{"compound": "PbZn5S6", "space_group": "No. 156", "method": "MS2", "direction-averaged hole mass m_h (harmonic mean) [m_e]": 0.570}
{"compound": "Sr2NiTeO6", "space_group": "No. 87", "expt.": "Sr2NiTeO6 (C2/m): volume 12.33 Å³/atom (diffraction)", "method": "SevenNet-0 (machine-learned potential)", "remark": "not the ground state", "atomic volume [Å³ per atom]": 12.8}
{"compound": "scandium(III) nitride (ScN)", "space_group": "No. 187", "method": "LAK", "relative energy (rocksalt phase = 0) [meV atom⁻¹]": 545.5}
{"compound": "Al2PAs", "space_group": "No. 160", "system": "under uniaxial strain of +3% in the [0001] direction, other dimensions fixed", "method": "r2SCAN+D4", "direction-averaged hole mass m_h (harmonic mean) [m_e]": 0.302, "strain-induced change in total energy [meV atom⁻¹]": 9.865, "axial stress under uniaxial loading (tensile positive) [GPa]": 4.848}
{"compound": "gadolinium(III) nitride (GdN)", "space_group": "No. 225", "system": "12 GPa", "expt.": "GdN (Fm-3m): ordered moment 7 μB (film, 79.4 nm, for Gd, SQUID saturation magnetisation)", "method": "DFT-PBEsol", "electronic density of states near the Fermi level (within about 0.2 eV) [states/eV per atom]": 0.083, "spin polarization near E_F [%]": 50.17, "largest on-site spin moment [Bohr magnetons]": 6.806}
{"compound": "MgZn4S5", "space_group": "No. 160", "system": "+3% equibiaxial strain in (0001)", "method": "DFT (r2SCAN)", "computed lowest direct band-gap energy E_dir [eV]": 2.531}
{"compound": "platinum(IV) selenide (PtSe2)", "system": "atomically thin sheet, in the PtS2 lattice", "method": "DFT-PBE", "VBM depth below vacuum [eV]": 5.28}
{"compound": "MnPtNi2", "space_group": "No. 25", "system": "+1% equibiaxial strain in (001)", "method": "DFT (LDA)", "electronic density of states near the Fermi level (within about 0.2 eV) [states/eV per atom]": 1.234, "⟨v_F⟩ [10⁵ m/s]": 2.203, "spin polarization near E_F [%]": 0.80, "largest on-site spin moment [Bohr magnetons]": 3.399}
{"compound": "PdTe2", "space_group": "P-3m1", "expt.": "band gap 0 eV (C6, a metal, no gap)", "method": "DFT (r2SCAN)", "computed VBM–CBM gap [eV]": 0.00}
{"compound": "Sn3Ge4Si3", "space_group": "Cm", "system": "-2% biaxial strain in the (001) plane", "method": "MACE-MPA-0 (machine-learned potential)", "atomic volume [Å³ per atom]": 25.0}
{"compound": "La4S5O", "space_group": "No. 8", "method": "DFT-PBE", "lattice parameter a [Å]": 17.10, "lattice parameter b [Å]": 4.284, "lattice parameter c [Å]": 7.790, "theoretical density [g cm⁻³]": 4.719, "mean nearest-neighbor separation [Å]": 2.682, "lattice parameter β (conventional cell) [degrees]": 115.5}
{"compound": "Fe3Sn", "space_group": "No. 194", "expt.": "ordered moment 2.2 μB (for Fe, saturation magnetisation)", "method": "WC", "electronic density of states near the Fermi level (within about 0.2 eV) [states/eV per atom]": 0.638, "spin polarization near E_F [%]": -10.21, "largest on-site spin moment [Bohr magnetons]": 2.223}
{"compound": "Ba2MnFeO6", "space_group": "P4/mmm", "method": "DFT-PBE", "electronic density of states near the Fermi level (within about 0.2 eV) [states/eV per atom]": 0.317, "spin polarization near E_F [%]": 66.54, "largest on-site spin moment [Bohr magnetons]": 3.070}
{"compound": "NbWMo2S5Se3", "system": "atomically thin sheet, biaxially strained in plane by +2%", "method": "DFT-PBE", "electronic density of states near the Fermi level (within about 0.2 eV) [states/eV per atom]": 0.290, "strain-induced change in total energy [meV atom⁻¹]": 10.34, "avg. in-plane σ_2D (tension > 0) [N/m]": 2.683}
{"compound": "thortveitite-type dimanganese diphosphate", "method": "DFT (r2SCAN)", "largest on-site spin moment [Bohr magnetons]": 4.590}
{"compound": "Ge2SbGaS5", "space_group": "No. 156", "method": "rev-vdW-DF2", "theoretical density [g cm⁻³]": 4.423, "mean nearest-neighbor separation [Å]": 2.607, "lattice parameter a [Å]": 3.767, "lattice parameter c [Å]": 15.19, "mean distance between the S site and its first-shell neighbors [Å]": 2.675}
{"compound": "Li2MnFeO4", "space_group": "No. 3", "method": "LDA+U", "total magnetic moment per atom [μ_B/atom]": 0.00}
{"compound": "Pb2TiNbO6", "space_group": "No. 123", "method": "DFT (r2SCAN)", "electronic density of states near the Fermi level (within about 0.2 eV) [states/eV per atom]": 0.267}
{"compound": "B4N3P", "space_group": "No. 8", "system": "+1.5% equibiaxial strain in (001)", "method": "GW (G₀W₀@PBE)", "computed lowest direct band-gap energy E_dir [eV]": 3.239}
{"compound": "SrCaTiMnO6", "space_group": "No. 47", "system": "-1.5% equibiaxial strain in (001)", "method": "DFT-PBEsol", "largest on-site spin moment [Bohr magnetons]": 2.278, "strain-induced change in total energy [meV atom⁻¹]": 6.271, "mean biaxial stress (tension positive) [GPa]": -6.104}
{"compound": "Zr6NiTe2", "space_group": "No. 189", "system": "-1.6% equibiaxial strain in (10-10)", "method": "DFT (LDA)", "computed VBM–CBM gap [eV]": 0.00}
{"compound": "BiGaS3", "space_group": "No. 161", "method": "DFT (r2SCAN)", "electron effective mass m* [m_e]": 1.28}
{"compound": "tantalum disulphide (TaS2)", "system": "atomically thin sheet, biaxially strained in plane by -0.75%", "method": "DFT-PBEsol", "wavenumber of the lowest-lying optical phonon at the Brillouin zone centre (negative if imaginary) [1/cm]": 229.5}
{"compound": "TaNb7N8", "space_group": "No. 10", "method": "DFT-PBE", "remark": "doubtful: it includes the strain energy of another functional's geometry", "formation energy [eV atom⁻¹]": -0.98}